According to r²SCAN, Sr₃As₁₀P₄ in P2₁/c, #14 has an electronic dielectric constant of 9.85.
At the r²SCAN level, HfCs₂O₃ in Cmcm, #63 shows an electronic dielectric constant of 2.89.
According to HSE06, Ti₆Na₂O₁₃ in C2/m, #12 has an electronic dielectric constant of 4.30, a minimum optical phonon frequency at q = 0 of 59 cm^-1 and a top of the phonon spectrum at Γ with the LO–TO correction applied of 1028 cm^-1.
According to r²SCAN, CdLiPS₄ in I4̄, #82 has an electronic dielectric constant of 4.33, a minimum optical phonon frequency at q = 0 of 61 cm^-1, a top of the phonon spectrum at Γ with the LO–TO correction applied of 585 cm^-1 and an average frequency of the IR-active modes of 91 cm^-1.
According to r²SCAN, SbS2 in C2/m has an electronic dielectric constant of 7.82, a minimum optical phonon frequency at q = 0 of 24 cm^-1, a top of the phonon spectrum at Γ with the LO–TO correction applied of 480 cm^-1 and an average frequency of the IR-active modes of 24 cm^-1.
According to r²SCAN, CdMgGeSe₄ in Pnma, #62 has an electronic dielectric constant of 6.69, a minimum optical phonon frequency at q = 0 of 29 cm^-1 and a top of the phonon spectrum at Γ with the LO–TO correction applied of 314 cm^-1.
Experimentally, SbI3 (R-3) has an electronic permittivity of 4.4 (along c). At the r²SCAN level, SbI₃ in C2/m, #12 shows an electronic dielectric constant of 6.55.
According to r²SCAN, α-KBH₄ in F4̄3m, #216 has an electronic dielectric constant of 2.27, a minimum optical phonon frequency at q = 0 of 184 cm^-1 and a top of the phonon spectrum at Γ with the LO–TO correction applied of 2414 cm^-1.
At the r²SCAN level, ScKCs₂F₆ in Fm3̄m, #225 shows an electronic dielectric constant of 2.22, a minimum optical phonon frequency at q = 0 of 46 cm^-1 and a top of the phonon spectrum at Γ with the LO–TO correction applied of 532 cm^-1.
According to r²SCAN, ZrCuCsSe₃ in Cmcm, #63 has an electronic dielectric constant of 8.48.
At the GGA-PBEsol level, LiBF4 in I41/amd shows an electronic dielectric constant of 1.93, a minimum optical phonon frequency at q = 0 of -64 cm^-1 and a top of the phonon spectrum at Γ with the LO–TO correction applied of 1194 cm^-1.
According to r²SCAN, BaCs₄I₆ in P4/mmm, #123 has an electronic dielectric constant of 3.35.
At the r²SCAN level, ScAuS₂ in R3̄m, #166 shows an electronic dielectric constant of 7.15, a minimum optical phonon frequency at q = 0 of 77 cm^-1 and a top of the phonon spectrum at Γ with the LO–TO correction applied of 424 cm^-1.
According to r²SCAN, AgThPO in P4/nmm, #129 has an electronic dielectric constant of 12.85, a lowest optical phonon frequency of 58 cm^-1, a top of the phonon spectrum at Γ with the LO–TO correction applied of 566 cm^-1 and a frequency ω for in-phase motion of silver and its periodic copies of 108 cm^-1.
According to r²SCAN, Bi₂CaK₄ in R3̄m, #166 has an electronic dielectric constant of 8.31.
At the r²SCAN level, Mo₂ScLiO₈ in P3̄m1, #164 shows an electronic dielectric constant of 3.59, a minimum optical phonon frequency at q = 0 of -35 cm^-1 and a top of the phonon spectrum at Γ with the LO–TO correction applied of 1019 cm^-1.
At the r²SCAN level, KNaTiO3 in I4mm shows an electronic dielectric constant of 3.59, a minimum optical phonon frequency at q = 0 of 138 cm^-1, a top of the phonon spectrum at Γ with the LO–TO correction applied of 874 cm^-1 and an average frequency of the IR-active modes of 173 cm^-1.
Measurements on CuBr (phase not stated) find an electronic permittivity of 4.06 (background dielectric constant at exciton resonance). According to r²SCAN, CuBr in Fm3̄m, #225 has an electronic dielectric constant of 6.98.
According to HSE06, 3R-ScAgO₂ has an electronic dielectric constant of 4.79, a minimum optical phonon frequency at q = 0 of 95 cm^-1 and a top of the phonon spectrum at Γ with the LO–TO correction applied of 699 cm^-1.
According to r²SCAN, AlIn₂LiF₆ in Fm3̄m, #225 has an electronic dielectric constant of 3.43, a minimum optical phonon frequency at q = 0 of 30 cm^-1 and a top of the phonon spectrum at Γ with the LO–TO correction applied of 580 cm^-1.
At the HSE06 level, Cs₂GeF₆ in Fm3̄m, #225 shows an electronic dielectric constant of 1.93, a minimum optical phonon frequency at q = 0 of 55 cm^-1 and a top of the phonon spectrum at Γ with the LO–TO correction applied of 621 cm^-1.
At the r²SCAN level, NaAlMo2O8 in P-3m1 shows an electronic dielectric constant of 3.14, a minimum optical phonon frequency at q = 0 of 54 cm^-1, a top of the phonon spectrum at Γ with the LO–TO correction applied of 1012 cm^-1 and an average frequency of the IR-active modes of 155 cm^-1.
According to r²SCAN, Bi₂YO₃Cl₃ in C2/m, #12 has an electronic dielectric constant of 4.80.
At the r²SCAN level, ZnNa₂Cl₄ in I4̄2m, #121 shows an electronic dielectric constant of 2.51, a lowest optical phonon frequency of 64 cm^-1, a top of the phonon spectrum at Γ with the LO–TO correction applied of 308 cm^-1 and a frequency ω for in-phase motion of sodium and its periodic copies of 141 cm^-1.
At the r²SCAN level, ordered Rb₀.₅Li₀.₅Cl in P3₁21, #152 shows an electronic dielectric constant of 2.23, a minimum optical phonon frequency at q = 0 of 56 cm^-1, a top of the phonon spectrum at Γ with the LO–TO correction applied of 428 cm^-1 and an average frequency of the IR-active modes of 98 cm^-1.
At the r²SCAN level, ordered TaO₂I₀.₅Br₀.₅ in Amm2, #38 shows an electronic dielectric constant of 5.68.
At the r²SCAN level, Al₂Be₃Na₂F₁₄ in P1, #1 shows an electronic dielectric constant of 1.72.
According to r²SCAN, La₃O₄Br in R3̄m, #166 has an electronic dielectric constant of 4.09, a minimum optical phonon frequency at q = 0 of 73 cm^-1, a top of the phonon spectrum at Γ with the LO–TO correction applied of 597 cm^-1 and an average frequency of the IR-active modes of 148 cm^-1.
At the r²SCAN level, Cs2PoS2 in Immm shows an electronic dielectric constant of 5.64, a minimum optical phonon frequency at q = 0 of 36 cm^-1, a top of the phonon spectrum at Γ with the LO–TO correction applied of 252 cm^-1 and an average frequency of the IR-active modes of 45 cm^-1.
Experiment gives InSb (F-43m) an electronic permittivity of 15.6 (table mostly at 300 K). According to HSE06+D3, wurtzite InSb has an electronic dielectric constant of 12.24, a minimum optical phonon frequency at q = 0 of 29 cm^-1 and a top of the phonon spectrum at Γ with the LO–TO correction applied of 201 cm^-1.
At the HSE06 level, ZnCN₂ in R3m, #160 shows an electronic dielectric constant of 3.30, a minimum optical phonon frequency at q = 0 of 114 cm^-1 and a top of the phonon spectrum at Γ with the LO–TO correction applied of 2398 cm^-1.
According to r²SCAN, Rb2TeBr4 in P4/mmm has an electronic dielectric constant of 3.23.